Simulation summary

cesium silver oxide (Cs3AgO) (P63/mmc), (10-10) plane strained biaxially by -2% by MACE-MPA-0+D3(BJ) (machine-learned potential) -> volume 37 Å³ per atom
Th-Al compound ThAl (Cmcm), +1.2% strain applied along the [100] axis by r2SCAN -> lowest optical phonon at the zone centre (negative if imaginary) 82.54 cm⁻¹
carbon (Fd-3m), +3% strain applied along the [001] axis by r2SCAN -> theoretical smallest direct gap 5.472 eV; vs measured: unstrained C (diamond, Fd-3m): smallest direct gap 7.02 eV (single crystal, 295 K, reflectance)
ordered Hf0.5Zr0.5 (P-6m2), (0001) plane strained biaxially by -3% by WC -> density of states within about 0.2 eV of the Fermi level 1.039 states/eV per atom, mean Fermi velocity 3.111 10⁵ m/s
ordered Zr0.25Ti0.75Si2 (Amm2), +1.5% strain applied along the [100] axis by PET-MAD-S 1.6 (machine-learned potential) -> volume 15 Å³ per atom
sodium peroxide (P-62m) by LAK -> theoretical band gap 2.5 eV
ordered Cd0.5Zn0.5Te (P-4m2), (110) plane strained biaxially by -1.2% by PET-OMat-S (machine-learned potential) -> volume 32 Å³ per atom
SnC3O8 (C2/m) by PBEsol -> electron effective mass 0.41 electron masses
Sn3Zr3N8 (Imm2) by HSE06@PBE -> theoretical smallest direct gap 2.110 eV
Mg3ZnS4 (P3m1) by LDA -> density 2.622 g/cm³, mean distance to the nearest neighbour 2.374 Å, lattice constant a 3.904 Å, lattice constant c 12.78 Å, mean distance from the S site to its 4 nearest neighbours 2.393 Å
barium strontium tantalum oxide (Ba3SrTa2O9) (P-3m1) by GLLB-SC -> theoretical band gap 6.2 eV
Hf3ZrCAs3 (Amm2) by PET-OMAD-S (machine-learned potential) -> shear modulus (Hill average) 73.18 GPa, Young's modulus (Hill average) 186.6 GPa
ordered WSe1.75S0.25 (Cm), (001) plane strained biaxially by -2% by PBE+D3(BJ) -> hole mass (harmonic mean over directions) 0.767 m_e, energy relative to the unstrained cell 7.852 meV/atom, mean in-plane stress, positive in tension -3.318 GPa
arsenic(V) oxide (Fdd2), (100) plane strained biaxially by +1.2% by PBEsol -> volume 16 Å³ per atom; vs measured: unstrained As2O5 (P212121): volume 12.07 Å³/atom (diffraction)
TaMn2 Laves phase, (10-10) plane strained biaxially by -3% by revTPSS -> density of states within about 0.4 eV of the Fermi level 1.296 states/eV per atom, spin polarisation near the Fermi level 3.33 %, largest spin moment on one atom 0.434 μB
ordered PtGe0.5Si0.5 (P21/m), (001) plane strained biaxially by +1% by LDA -> density of states within about 0.2 eV of the Fermi level 0.252 states/eV per atom
GeSi2O6 (C222) by r²SCAN+rVV10 (remark: doubtful) -> hole mass (harmonic mean over directions) 2.933 m_e
InSbSe2Te, free-standing 2D crystal by GLLB-SC -> theoretical band gap 1.2 eV
lithium manganese(III) oxide (P2/c) by PBE -> shortest distance from Mn to its first shell of neighbours 1.903 Å, longest distance from Mn to its first shell of neighbours 1.946 Å
Cs3BrI2 (C2/m), +3% biaxial strain in the (010) plane by PBEsol -> theoretical band gap 3.6 eV
3C-silicon carbide, [001]–[110] shear strain: +1.5% by LDA (VWN) -> theoretical smallest direct gap 4.397 eV; vs measured: unstrained SiC (3C, F-43m): smallest direct gap 6.0 eV (298 K)
rhenium manganese oxide (Re2Mn4O9) (P-3c1) by PBE+U -> volume 12 Å³ per atom
tantalum vanadium carbide (Ta2VC3) (Immm), (001) plane strained biaxially by -1.2% by r²SCAN+rVV10 -> density of states within about 0.2 eV of the Fermi level 0.409 states/eV per atom
Pb2Zn3SeTe4 (Imm2) by revPBE+D3 -> volume 34 Å³ per atom